First-principles data

HfZrTi2O8 [P2] | PET-OMat-S (machine-learned potential) | alloy formation enthalpy from the Pnc2 parent compounds ZrTiO4 and HfTiO4: 0.404 meV per atom
Ga4TeSeS2 [Pm, monoclinic] | DFT (PBE) | atomic volume: 27.4 Å3/atom
NbTaS4 [P-6m2, hexagonal], point defect P_S (next to 3 Ta), on 1 of 16 sublattice sites | optB88-vdW (remark: doubtful) | electronic density of states near the Fermi level (within about 0.4 eV): 0.617 states/eV per atom
GaInSe2 [P-3m1, trigonal] | PBE0@PBE | calculated Eg^dir: 1.757 eV
GeSi3C3Sn [P3m1, trigonal], point defect Pb_Ge, on 1 of 4 sublattice sites | TPSS | electronic density of states near the Fermi level (within about 0.4 eV): 0.189 states/eV per atom
Sc2Sb2S3Te3, 2D form | DFT (r2SCAN) (remark: doubtful) | CBM depth below vacuum: 4.78 eV
2H-SnS2 [P-3m1, trigonal], 2D form, 4L | HSE06@PBE | CBM depth below vacuum: 5.00 eV [measured: SnS2 (P-3m1): electron affinity = 4.16 eV (single crystal, 300 K, slight surface contamination, possible band bending, XPS and IPES)]
WMoS4, point defect S_W^0 in a sheet, 36-atom supercell, referenced to the pure elements | DFT (PBE) (remark: doubtful: it includes the strain energy of another functional's geometry) | energy of formation: 6.44 eV
W3GeSi5 [Cm, monoclinic] | DFT (PBEsol) | cell parameter a: 8.519 angstrom | unit-cell parameter b: 3.223 angstrom | c-axis lattice parameter: 9.676 angstrom | mass density: 10.33 g/cm3 | average nearest-neighbor distance: 2.603 angstrom | β angle of the conventional unit cell: 112.2 degrees
Ge5Si7 [Cm, monoclinic], point defect V_Si^0 (site 2 of 7), periodic cell with 36 atoms | DFT (PBEsol) | average nearest-neighbor outward relaxation at the defect site: -0.236 angstrom | maximum atomic displacement in the host lattice: 0.275 angstrom
AlGa3N3P [Cm, monoclinic] | hybrid DFT (HSE06) | calculated Eg^dir: 1.009 eV
MoWO2S2 [P-6m2, hexagonal] | PBE+D3(BJ) (remark: doubtful: the k-mesh, or the interpolation on it, may be too coarse) | electronic density of states near the Fermi level (within about 0.4 eV): 0.142 states/eV per atom
Laves phase CsBi2 [Fd-3m] | DFT (r2SCAN) (remark: doubtful) | electronic density of states near the Fermi level (within about 0.4 eV): 0.326 states/eV per atom
zinc-blende ZnO | DFT (PBE) | atomic volume: 12.4 Å3/atom [measured: ZnO (P63mc): volume = 11.90 Å³/atom (298 K, diffraction)]
enargite-type Cu3PS4, point defect V_Cu^0 (site 2 of 2), 32-atom supercell, referenced to the pure elements | PBE+D3(BJ) (remark: doubtful: it includes the strain energy of another functional's geometry) | energy of formation: 0.47 eV
InScN2, film, in (110) orientation,, film thickness ~9 Å, {100}-oriented with respect to the parent cubic axes, Al in place of the outermost Sc | DFT (PBE) | calculated electronic band gap: 0.22 eV
In2PAs [Cm] | DFT (PBE) | formation energy from the elements: -0.25 eV/atom
L10 NiCo(1 1 0) surface, film thickness 3.4 Å | DFT (PBEsol) | net spin moment: 1.31 μB per atom
CdSnSbBi [R3m], (11-20) surface, 7.0 Å film | PBE+D3(BJ) (remark: doubtful: it includes the strain energy of another functional's geometry) | surface energy per unit area: 0.55 J/m²
D022 TaAl3 [I4/mmm], neutral Al vacancy (site 1 of 2), 36-atom cell, Ta-rich | DFT (PBE) | energy of formation: 1.47 eV
AlScN2(11-20) surface [R-3m, rhombohedral], film thickness 6.1 Å | WC (remark: doubtful: it includes the strain energy of another functional's geometry) | surface energy per unit area: 2.85 J/m²
PbFCl-type SrFCl(1 0 0) surface, film thickness 6.2 Å | DFT (PBE) | average nearest-neighbor distance: 2.610 angstrom | slab thickness between the outermost nuclei: 5.470 angstrom | smallest interatomic separation: 2.324 angstrom
Al3GaZn2O8 [P1, triclinic], point defect V_Zn^0 (site 1 of 2), 28-atom supercell, referenced to the pure elements | PET-OMat-S (machine-learned potential) | energy of formation: 5.50 eV
Al2Li3(0001) surface [R-3m, rhombohedral], film thickness 4.7 Å | PET-OMat-S (machine-learned potential) | surface energy per unit area: 0.67 J/m²
Al2Ru(1 0 0) surface [I4/mmm, tetragonal], film thickness 15.6 Å | hybrid DFT (HSE06) | WF: 4.22 eV
Y3Na3Se2S4 [P-1, triclinic] | SevenNet-0 (machine-learned potential) | atomic volume: 24.1 Å3/atom
Ca2Rb2Cl5Br [Cmmm, orthorhombic] | DFT (PBEsol) | calculated electronic band gap: 4.63 eV
ReHfSi [P-62m, hexagonal], point defect Ga_Si (9-fold site), 16.7% Ga-doped | MS2 | electronic density of states near the Fermi level (within about 0.4 eV): 0.406 states/eV per atom
chalcopyrite GaInSb2 | PBE+D3(BJ) (remark: doubtful) | G_VRH: 21.34 GPa | Hill-averaged Young's modulus: 55.46 GPa | stiffness matrix element C11: 66.45 GPa | stiffness matrix element C12: 35.96 GPa | stiffness matrix element C13: 36.17 GPa | stiffness matrix element C33: 64.93 GPa
MgKP [P4/nmm, tetragonal], point defect Sr_K, on 1 of 8 sublattice sites | DFT (PBEsol) (remark: doubtful) | net spin magnetisation per cell: 0.259 μB | maximum spin magnetic moment on a single atom: 0.016 μB
Co2Mn(0001) surface [P-3m1, trigonal], film thickness 17.9 Å | PET-OMat-S (machine-learned potential) | surface energy per unit area: 2.16 J/m²
VCr2As2I2 [C2/m, monoclinic] | DFT (PBE) | electronic density of states near the Fermi level (within about 0.2 eV): 0.237 states/eV per atom | degree of spin polarisation around EF: 88.99 % | maximum spin magnetic moment on a single atom: 3.694 μB